Calculated properties

Compound & Space group & Case & measured & Method & Remark & Result \\
\hline
Fe3CoMnNi & P4mm & - & - & MACE-MPA-0 (machine-learned potential) & - & ΔE$_f$ 0.03 eV atom⁻¹ \\
Ag$_2$CuSn & Pmm2, no. 25 & - & - & PBE & doubtful: it includes the strain energy of another functional's geometry & ΔE$_f$ 0.04 eV atom⁻¹ \\
AgSb$_2$Au & Cmmm, no. 65 & external pressure of 3 GPa & - & LDA & - & unit-cell parameter a 3.054 Å; unit-cell parameter b 5.535 Å; cell length c 9.854 Å; crystal density 10.93 g/cc; avg. NN distance r$_{NN}$ 2.893 Å; shortest Au nearest-neighbour distance 2.888 Å \\
Pb$_2$BiTaO$_6$ & Amm2, no. 38 & +1.6% isotropic strain within the (001) plane & - & PBE & - & m$_e$* 0.60 m_e \\
NiIn$_2$ & I4/mcm, no. 140 & - & - & PBE & - & volume 19.1 A^3/atom \\
sodium hexachlorotitanate & Fm$\bar{3}$m, no. 225 & - & - & PBE & - & ΔE$_f$ -1.63 eV atom⁻¹ \\
Hf2Ti3N5 & C2/m & -1.6% biaxial strain in the (001) plane & - & WC & - & DOS within ~0.2 eV of E$_F$ 0.392 states/eV per atom; energy relative to the unstrained structure 9.825 meV/atom; avg. in-plane stress (+ = tension) -9.761 GPa \\
NiAuCuAl & F$\bar{4}$3m, no. 216 & - & - & PET-OMat-S (machine-learned potential) & - & volume 13.7 A^3/atom \\
CsInVF5 & Imma & - & - & PBE+U & - & largest on-site spin moment 1.900 μ_B \\
NbWCo$_4$ & F$\bar{4}$3m, no. 216 & uniaxial strain ∥ [001]: -3% & - & PBEsol & doubtful & total magnetic moment per atom 0.06 μB/atom \\
TaCuS2 & P63mc & -3% biaxial strain in the (0001) plane & - & LDA & - & DOS within ~0.2 eV of E$_F$ 0.037 states/eV per atom \\
GeSiC & P3m1, no. 156 & - & - & LDA & - & ΔE$_f$ 1.23 eV atom⁻¹ \\
LiF2H & R-3m & +1% biaxial strain in the (0001) plane & unstrained LiF2H (CsCl2I type, R-3m): a = 3.003, c = 13.186 Å; unstrained LiF2H (R-3m): density 2.22 g/cm³ & PBE & - & unit-cell parameter a 3.061 Å; cell length c 13.22 Å; crystal density 2.134 g/cc; avg. NN distance r$_{NN}$ 1.376 Å; shortest Li nearest-neighbour distance 2.058 Å; maximum distance from Li to its first-shell neighbors 2.058 Å \\
TiSnP$_2$I$_2$ & Pm, no. 6 & - & - & PBE+D3(BJ) & - & crystal density 5.213 g/cc; avg. NN distance r$_{NN}$ 2.608 Å; unit-cell parameter a 5.973 Å; unit-cell parameter b 3.781 Å; cell length c 6.807 Å; conventional unit-cell parameter β 92.07 ° \\
Mn$_3$FePd$_3$Ni & Imm2, no. 44 & uniaxial strain ∥ [100]: +1.5% & - & PBE & not the ground state & total magnetic moment per atom 2.05 μB/atom \\
barium calcium tungstate & I4/m, no. 87 & - & optical gap 3.6 eV (at room temperature, from the onset of optical absorption) & HSE06@PBE & - & calculated bandgap energy 4.71 eV \\